Calculated properties

1. Cs2AgCoF6 [Fm-3m]: PBEsol mean density of states in a window of roughly ±0.2 eV centred on EF 0.972 states/eV per atom, spin polarization near the Fermi level -70.36 %, largest on-site spin moment 2.805 Bohr magnetons
2. Ga5InP2As4 [R3]: MACE-MPA-0 (machine-learned potential) (remark: without LO-TO splitting) highest-frequency Γ mode without LO–TO splitting 318 cm-1
3. rock-salt RbCl [Fm-3m]: PBE incompressibility 14 GPa [observed: bulk modulus 18.7 GPa (4.2 K)]
4. hafnium orthosilicate [F-43m]: PBEsol mass per unit volume 3.252 g cm⁻³, nearest-neighbor distance averaged over all atoms 1.676 Å, lattice constant a 8.206 Å, Hf-site bond length averaged over the 4 nearest neighbours 1.928 Å [observed: HfSiO4 (phase not stated): density 6.97 g/cm³]